Formula; Symmetry; System; lab value; Method; Remark; Volume per atom [A^3/atom]
C2 Ge1 Si1; No. 160; biaxially strained by -2.4% in the (112̄0) plane; -; GGA-PBEsol; -; 11.1
wurtzite AlN; P63mc; at 20 GPa; AlN (P63mc) at ambient pressure: volume 10.43 Å³/atom (diffraction); AM05; -; 9.7
purple plague (AuAl₂); No. 225; -; volume 18.00 Å³/atom (diffraction); SevenNet-l3i5 (machine-learned potential); -; 18.6
strontium nitride hydride (Sr₂NH); No. 166; +2.4% axial strain in the [112̄0] direction; -; SevenNet-0+D3(BJ) (machine-learned potential); -; 19.3
Cu1 S2 Sc1; No. 156; -0.8% axial strain in the [0001] direction; unstrained Cu1 S2 Sc1 (P3m1): volume 18.40 Å³/atom (diffraction); PET-OMat-S+D3(BJ) (machine-learned potential); -; 17.5
As1 Br1 Sr2; No. 166; -; -; WC; -; 32.1
Pb1 Y1 Zn1; No. 216; -; -; LDA; -; 23.4
Au3 Mo1; No. 225; -; -; LDA; not the ground state; 16.2
As2 Mg1 Na2 Zn1; No. 115; -; -; GGA-PBEsol; -; 21.1
2H-SiC; P63mc; -0.8% biaxial strain in the (11-20) plane; unstrained SiC (P63mc): volume 10.34 Å³/atom (diffraction); MEAM (force field); -; 10.2
NaCl-type scandium arsenide; -; biaxially strained by -1% in the (001) plane; unstrained ScAs (Fm-3m): volume 20.39 Å³/atom (diffraction); r²SCAN; -; 20.2
antifluorite Na2S; Fm-3m; +1% biaxial strain in the (001) plane; unstrained Na2S (Fm-3m): volume 23.39 Å³/atom (diffraction); vdW-DF; -; 24.8
O2 Pt1 Sn1; No. 166; -; -; GGA-PBEsol; -; 14.5
Ca1 P6; No. 221; -; -; MACE-MPA-0 (machine-learned potential); -; 24.8
Au1 Bi1 In1; No. 129; -; -; SevenNet-0 (machine-learned potential); -; 27.5
HfTaN2; P-6m2; -; -; PET-OMAD-S (machine-learned potential); -; 10.9
Ca1 Sb2 Sn2; No. 164; -; -; GGA-PBE; -; 33.4
Al1 N2 Sc1; No. 115; -; -; r2SCAN+rVV10; -; 12.3
Ge1 Nb1 Ti1; No. 156; -; -; r²SCAN; -; 17.5
c-boron phosphide; -; under an applied pressure of 10 GPa; BP (F-43m) at ambient pressure: volume 11.77 Å³/atom (diffraction); GGA-PBE; -; 11.1
B4 Mg1 Sc1; No. 47; -; -; GGA-PBEsol; -; 9.6
OsSe2; Pnnm; -; OsSe2 (Pa-3): volume 17.52 Å³/atom (diffraction); SCAN; -; 18.2
alpha-Sn; Fd-3m; -3% biaxial strain in the (001) plane; unstrained Sn (Fd-3m): volume 34.19 Å³/atom (diffraction); GGA-PBEsol; -; 34.0
WNi; Pm-3m; -; -; r²SCAN; -; 13.2